{"formula": "lithium indium tungsten oxide (LiInW2O8)", "sg": "No. 15", "xc": "r2SCANh", "magnetic moment [μB/atom]": 0.00}
{"formula": "FePd3 intermetallic", "sg": "No. 194", "xc": "r2SCAN meta-GGA", "magnetic moment [μB/atom]": 1.07, "experiment": "FePd3 (phase not stated): saturation moment per atom = 1.09 μB (atomically ordered, extrapolated to 0 K and infinite field, magnetic induction)"}
{"formula": "NiFeO(AsO4)", "sg": "No. 15", "xc": "HSE06 hybrid DFT", "magnetic moment [μB/atom]": 0.00}
{"formula": "silver scandium selenide (AgScSe2)", "sg": "No. 160", "xc": "r2SCAN meta-GGA", "magnetic moment [μB/atom]": 0.00}
{"formula": "YPtHg intermetallic", "sg": "No. 189", "xc": "r2SCAN meta-GGA", "magnetic moment [μB/atom]": 0.00}
{"formula": "chromium oxide (CrO2)", "sg": "No. 62", "xc": "r2SCAN+U", "magnetic moment [μB/atom]": 0.67, "experiment": "CrO2 (rutile, P42/mnm): saturation moment per atom = 0.6667 μB (powder, 10 K, magnetometry)"}
{"formula": "manganese ruthenium rhodium silicide (Mn3Ru2RhSi3)", "sg": "No. 38", "xc": "r2SCAN meta-GGA", "magnetic moment [μB/atom]": 1.40}
{"formula": "gadolinium niobium molybdenum hydride (GdNb2Mo2H4)", "sg": "No. 139", "xc": "r2SCAN meta-GGA", "magnetic moment [μB/atom]": 0.78}
{"formula": "sodium gallium aluminum telluride (Na2GaAlTe4)", "sg": "No. 121", "xc": "r2SCAN meta-GGA", "magnetic moment [μB/atom]": 0.00}
{"formula": "ErOF", "sg": "No. 166", "xc": "r2SCAN meta-GGA", "remark": "4f moments left out", "magnetic moment [μB/atom]": 0.00}
{"formula": "clinopyroxene CaCoSi2O6", "xc": "GGA-PBE", "magnetic moment [μB/atom]": 0.00}
{"formula": "Er5Si2Sb2", "sg": "No. 64", "xc": "DFT-LDA", "remark": "4f moments left out", "magnetic moment [μB/atom]": 0.00}
{"formula": "CaMgZnBi2 intermetallic", "sg": "No. 156", "xc": "HSE06+D3", "magnetic moment [μB/atom]": 0.00}
{"formula": "Cs2BeMn2Se4", "sg": "P42/nnm", "xc": "r2SCAN meta-GGA", "magnetic moment [μB/atom]": 0.00}
{"formula": "Ba4NAt4Cl", "sg": "I222", "xc": "r2SCAN+rVV10", "magnetic moment [μB/atom]": 0.00}
{"formula": "CoB2O4", "sg": "I-4", "xc": "r2SCAN meta-GGA", "magnetic moment [μB/atom]": 0.00}
{"formula": "TlPd3O4", "sg": "Fm-3m", "xc": "GGA-PBE", "magnetic moment [μB/atom]": 0.00}
{"formula": "copper mercury sulfide (Cu5HgS4)", "sg": "No. 5", "xc": "r2SCAN meta-GGA", "magnetic moment [μB/atom]": 0.00}
{"formula": "lutetium nickel oxide (Lu4Ni3O9)", "sg": "No. 12", "xc": "r2SCAN meta-GGA", "magnetic moment [μB/atom]": 0.00}
{"formula": "potassium terbium fluoride (K3TbF6)", "sg": "No. 14", "xc": "GGA-PBE", "remark": "4f moments left out", "magnetic moment [μB/atom]": 0.00}
{"formula": "Cs2InAsI6", "sg": "No. 225", "xc": "r2SCAN+rVV10", "magnetic moment [μB/atom]": 0.00}
{"formula": "Li5Mn4Ni3Sn4", "sg": "P-43m", "xc": "r2SCAN meta-GGA", "magnetic moment [μB/atom]": 1.07}
{"formula": "Sc2Mn3Rh intermetallic", "sg": "No. 63", "xc": "r2SCAN meta-GGA", "magnetic moment [μB/atom]": 0.00}
{"formula": "TlPaF6", "sg": "Fm-3m", "xc": "r2SCAN meta-GGA", "magnetic moment [μB/atom]": 0.00}
{"formula": "GdScB4C4", "sg": "No. 83", "xc": "r2SCAN meta-GGA", "magnetic moment [μB/atom]": 0.00}
{"formula": "praseodymium nickel oxide (PrNiO3)", "sg": "No. 62", "xc": "GGA-PBE", "remark": "4f moments left out", "magnetic moment [μB/atom]": 0.14}
{"formula": "RbBiF6", "sg": "R-3", "xc": "GGA-PBE", "magnetic moment [μB/atom]": 0.00}
{"formula": "Ca3SbBr6", "sg": "P-3m1", "xc": "r2SCAN+rVV10", "magnetic moment [μB/atom]": 0.00}
{"formula": "Gd5O4(SeO3)2Br3", "sg": "No. 12", "xc": "r2SCAN meta-GGA", "remark": "the magnetic order is undecided", "magnetic moment [μB/atom]": 0.00}
{"formula": "lithium chromium tungsten oxide (Li2Cr3WO8)", "sg": "No. 9", "xc": "r2SCAN+U", "remark": "the magnetic order is undecided", "magnetic moment [μB/atom]": 0.29}
{"formula": "TaNF", "sg": "No. 129", "xc": "r2SCAN meta-GGA", "magnetic moment [μB/atom]": 0.00}
{"formula": "OsSBr7", "sg": "P1", "xc": "r2SCAN+rVV10", "magnetic moment [μB/atom]": 0.00}